Crystal, Space group, System, Method, Remark, Result, lab value
N1 Ta1 V3, Pm-3m, -, SG4, without LO-TO splitting, highest-frequency Γ mode without LO–TO splitting 655 1/cm, -
C4 Si2 Ta1 W1, P3m1, -, OFR2, doubtful: it includes the strain energy of another functional's geometry, formation energy 0.07 eV/atom, -
Br4 K2 Na1 Rb1, P2/m, "+3% biaxial strain in the (001) plane, other dimensions held", r2SCAN+D3(BJ)-ATM, -, computed energy band gap 4.69 eV, -
Au4 Sc1 Zr3, I4mm, -, HSE06, -, transverse acoustic velocity v_T in polycrystalline form 2.235 km s⁻¹; θ_D^el 274.6 K, -
C1 Ge1 Si2, Cm, -, r2SCAN, -, cell volume per atom 13.6 Å3/atom, -
Nb1 Sb1 W2, P42/mmc, -, HSE03+SOC, -, computed energy band gap 0.00 eV, -
N2 Sc1 Y1, P4/nmm, -, rSCAN, doubtful, electron band mass 0.23 mₑ, -
Ir2AuZn3, Cmmm, -, PBEsol, -, formation energy -0.19 eV/atom, -
YIr2Zn, R3m, on the lattice of YCo2Zn, PBEsol, without LO-TO splitting, highest-frequency Γ mode without LO–TO splitting 272 1/cm, -
I4 K1 Rb2 Tl1, P2/m, "+2.4% uniaxial strain along [100], other dimensions held", DD-r2SCANH, -, computed energy band gap 5.62 eV, -
As1 Au1 Ba1 Sr1, F-43m, -, MS2, -, cell volume per atom 29.3 Å3/atom, -
Sb2 Se6 Sn3, P-31m, -, r2SCAN+rVV10, -, formation energy -0.28 eV/atom, -
Ga2 O6 Sb1 Sc1, Pcc2, -, HSE06, -, cell volume per atom 12.7 Å3/atom, -
Al1 C1 Ti3, Pm-3m, -, PBEsol, -, DOS near E_F (about ±0.2 eV) 0.577 states/eV per atom, -
As3 La6 P1 Se2, C2, -, PBEsol, -, formation energy -1.76 eV/atom, -
Pd5 Ti3, P4/mmm, +1.5% biaxial strain in the (001) plane, HISS, -, cell volume per atom 15.4 Å3/atom, -
Hf6ScInN2, Amm2, -, PBEsol, -, DOS near E_F (about ±0.4 eV) 0.625 states/eV per atom; maximum zone-centre phonon frequency ω_max of the modelled cell 586.7 1/cm; alloy formation enthalpy from the Cmcm parent compounds Hf3InN and Hf3ScN 26.32 meV atom⁻¹, -
B2 C8 Hg1 N8, P-3m1, -, LDA, doubtful, reciprocal of the direction-averaged inverse hole effective mass 5.083 mₑ, -
Pb2Ge2STe3, R3m, -, r2SCAN+rVV10, -, computed minimum vertical band gap 0.895 eV, -
In1 Mg2 Zn1, Cmmm, -, PBEsol, -, lowest optical-branch frequency at the BZ center (negative for an imaginary mode) 41.92 1/cm, -
Cs1 I2, C2/m, -1% biaxial strain in the (100) plane, PBEsol, -, low-frequency dielectric constant 10.9, -
Ir2 Nb1, I4/mmm, -, PET-OMat-S (machine-learned potential), -, formation energy -0.18 eV/atom, -
CaCo2SiSb, I4mm, -1.2% biaxial strain in the (001) plane, MACE-MPA-0 (machine-learned potential), without LO-TO splitting, highest-frequency Γ mode without LO–TO splitting 338 1/cm, -
Mg1 Pb4 S5, R-3m, -, LDA, -, cell volume per atom 23.1 Å3/atom, -
zinc-blende cadmium(II) sulfide, -, -, QSGW, -, computed energy band gap 2.64 eV, "band gap 2.42 eV (sphalerite, 298 K)"
Co1 In2 Ir3 Zr2, C222, +1% biaxial strain in the (010) plane, PBEsol, -, lowest optical-branch frequency at the BZ center (negative for an imaginary mode) 37.25 1/cm, -
Au2 Ti3 W3, R32, -, PET-MAD-S 1.6 (machine-learned potential), without LO-TO splitting, highest-frequency Γ mode without LO–TO splitting 315 1/cm, -
As1 Ge1 Ta1, I4mm, -, HSE06, -, cell volume per atom 16.2 Å3/atom, -
chalcopyrite copper aluminum sulfide, -, +3% biaxial strain in the (110) plane, HISS, without LO-TO splitting, highest-frequency Γ mode without LO–TO splitting 436 1/cm, "unstrained CuAlS2 (I-42d): highest zone-centre phonon 446 cm⁻¹ (single crystal, 300 K, Raman scattering)"
Ga3 In2 N5, Imm2, -, HSE06, -, computed energy band gap 1.58 eV, "Ga3 In2 N5 (alloy, P63mc): band gap 2.05 eV (film, optical transmission)"
Hf1 Ta2, P-62m, -, HSE06, -, DOS near E_F (about ±0.2 eV) 1.080 states/eV per atom, -
Cu1 F6 Ge1, P-1, "-1.5% biaxial strain in the (001) plane, other dimensions held", r2SCAN+rVV10, -, computed energy band gap 1.11 eV, -